Formula & Symmetry & Case & experiment & Functional & Remark & Result \\
\hline
Be$_2$GaTi$_3$ (10-10) & P-3m1, No. 164 & 14.6 Å thick film & - & r²SCAN & doubtful: it includes the strain energy of another functional's geometry & γ$_{surf}$ 2.2 J/m^2 \\
Al$_2$AsSb & P-4m2, No. 115 & - & - & r²SCAN & - & calculated largest eigenvalue gap in the neighborhood of the Fermi level 1.078 eV; calculated energy of the lowest unoccupied state relative to the highest occupied state 1.078 eV \\
VCl3 & - & sheet & - & GGA-PBE & - & calculated electronic band gap 0.0 eV \\
Si$_7$Ge & P-43m, No. 215 & Sn$_{\mathrm{Ge}}$, 1 out of 4 & - & r²SCAN & - & length of lattice vector a 5.492 Å; average bond length at the dopant site (4 nearest neighbors) 2.536 Å; atomic volume change ΔΩ/Ω$_0$ 1.512 % \\
BN & Fmm2 & neutral H interstitial, 24-atom cell, N-rich & - & SevenNet-l3i5 (machine-learned potential) & doubtful: it includes the strain energy of another functional's geometry & defect formation energy 1.2 eV \\
Ru$_2$NiCu (11-20) & R-3m, No. 166 & 6.5 Å thick film & - & GGA-PBEsol & - & DOS near E$_F$ (about ±0.2 eV) 1.299 states/eV per atom \\
wurtzite AlN (10-10) & - & 13.5 Å thick film & AlN (P63mc): ionisation energy = 9.5 eV (air-exposed epitaxial film, unchanged after sputter and anneal, synchrotron ARUPS) & GGA-PBEsol & - & E$_{vac}$ − E$_{VBM}$ 5.7 eV \\
FePtNi2 & Pmmm & - & - & EAM (force field) & - & lowest zone-centre optic mode frequency (negative when imaginary) 71.53 1/cm \\
dhcp Co (0001) & - & 18.2 Å thick film & - & GGA-PBE & - & magnetization M 1.6 Bohr magnetons per atom \\
K$_2$MnTe$_2$ & C2/c, No. 15 & - & - & GGA-PBE & - & length of lattice vector a 10.26 Å; unit-cell parameter b 14.30 Å; c-axis length 7.002 Å \\
zinc-blende AlAs (110) & - & 12.2 Å thick film & AlAs (F-43m): ionisation energy = 6 eV & HSE & - & E$_{vac}$ − E$_{VBM}$ 5.8 eV \\
Ta$_3$WMo$_3$ & R3m, No. 160 & Nb$_{\mathrm{Ta}}$ (site 3 of 3), -2.25% biaxial strain in the (0001) plane, 1/12 doping & - & GGA-PBEsol & - & length of lattice vector a 4.400 Å; c-axis length 19.94 Å; average bond length at the dopant site (14 nearest neighbors) 2.927 Å; atomic volume change ΔΩ/Ω$_0$ -0.015 % \\
ScInN2 & R-3m & (11-20) surface, 6.5 Å film & - & B3LYP & - & calculated E$_g$^dir 1.226 eV \\
Sn$_2$GeC & P-4m2, No. 115 & - & - & PW91 & - & average volume per atom 23 Å³/atom \\
WMo$_3$S$_5$Se$_3$ & Pm, No. 6 & As$_{\mathrm{S}}$ (site 3 of 5), 1 out of 10 & - & r2SCAN+D3(BJ) & - & length of lattice vector a 5.603 Å; unit-cell parameter b 3.239 Å; c-axis length 12.49 Å; average bond length at the dopant site (3 nearest neighbors) 2.530 Å; atomic volume change ΔΩ/Ω$_0$ -0.189 % \\
Be$_2$Zn$_3$Se$_2$Te$_3$ & Cm, No. 8 & - & - & r²SCAN & - & length of lattice vector a 7.058 Å; unit-cell parameter b 4.075 Å; c-axis length 16.80 Å \\
PbBr$_2$ & - & Sb$_{\mathrm{Pb}}$ in a sheet, 25% Sb-doped & - & GGA-PBE & - & out-of-plane distance between the outermost atoms 3.633 Å; average bond length at the dopant site (6 nearest neighbors) 3.105 Å; ΔA$_{atom}$/A$_{atom}$ 1.149 % \\
Fe$_3$CoPdNi (010) & Amm2, No. 38 & 7.4 Å thick film & - & GGA-PBE & - & average nearest-neighbor distance 2.482 Å; separation of the film's two opposite outermost atomic planes 5.818 Å; closest atom–atom distance 2.418 Å \\
Ta$_3$W$_3$C$_5$ & Cm, No. 8 & - & - & GGA-PBEsol & - & E$_f$ -0.3 eV per atom \\
Fe$_2$PdCo$_3$Ni$_3$ & P31m, No. 157 & - & - & LDA & doubtful: it includes the strain energy of another functional's geometry & E$_f$ 0.1 eV per atom \\
L12 Ni$_3$Fe & - & - & volume = 11.14 Å³/atom (diffraction) & EAM (force field) & - & average volume per atom 11 Å³/atom \\
HCdOCl & P6$_3$mc, No. 186 & Ag$_{\mathrm{Cd}}$, 1 out of 8 & - & PBE+D3 & - & total magnetic moment per cell 1 Bohr magnetons; highest spin magnetic moment among all atomic sites 0.390 Bohr magnetons \\
vacancy-ordered double perovskite Rb$_2$TeCl$_6$ & - & neutral Va$_{\mathrm{Te}}$, 36-site supercell, all Δμ = 0 relative to the elemental phases & - & GGA-PBE & - & defect formation energy 6.6 eV \\
trigonal Te (10-11) & - & 11.6 Å thick film & - & revTPSS & doubtful: it includes the strain energy of another functional's geometry & γ$_{surf}$ 0.5 J/m^2 \\
L10 NiFe (110) & P4/mmm, No. 123 & 3.5 Å thick film & - & GGA-PBEsol & - & γ$_{surf}$ 2.7 J/m^2 \\
zinc-blende SiGe & F-43m & - & - & GGA-PBEsol & - & average volume per atom 22 Å³/atom \\
InGa$_3$AlAs$_5$ & Cm, No. 8 & - & - & r2SCAN0 & - & calculated largest eigenvalue gap in the neighborhood of the Fermi level 1.717 eV; calculated energy of the lowest unoccupied state relative to the highest occupied state 1.717 eV \\
Ta$_3$Hf$_2$C$_5$ & I4/mmm, No. 139 & - & - & WC & - & DOS near E$_F$ (about ±0.4 eV) 0.281 states/eV per atom \\
AlCu & P-6m2 & neutral Cu vacancy, 36-atom cell, Cu-rich & - & PET-MAD-S 1.6 (machine-learned potential) & - & defect formation energy 0.8 eV \\
KInP2S7 & C2 & neutral S vacancy (site 4 of 4), 33-atom cell, from the pure elements & - & LDA & doubtful: it includes the strain energy of another functional's geometry & defect formation energy 0.9 eV \\
Janus SnSSe & P3m1, No. 156 & P$_{\mathrm{Se}}$, 11.1% P doping, +0.75% biaxial strain in the (0001) plane & - & PBE+D3(BJ) & doubtful: the moment doesn't fit the electron count, so bands are partly filled on this k-mesh & total magnetic moment per cell 0.527 Bohr magnetons; highest spin magnetic moment among all atomic sites 0.114 Bohr magnetons \\
WMoN$_2$ (11-20) & P6$_3$/mmc, No. 194 & 4.3 Å thick film & - & GGA-PBE & - & average nearest-neighbor distance 2.077 Å; separation of the film's two opposite outermost atomic planes 2.724 Å; closest atom–atom distance 2.032 Å \\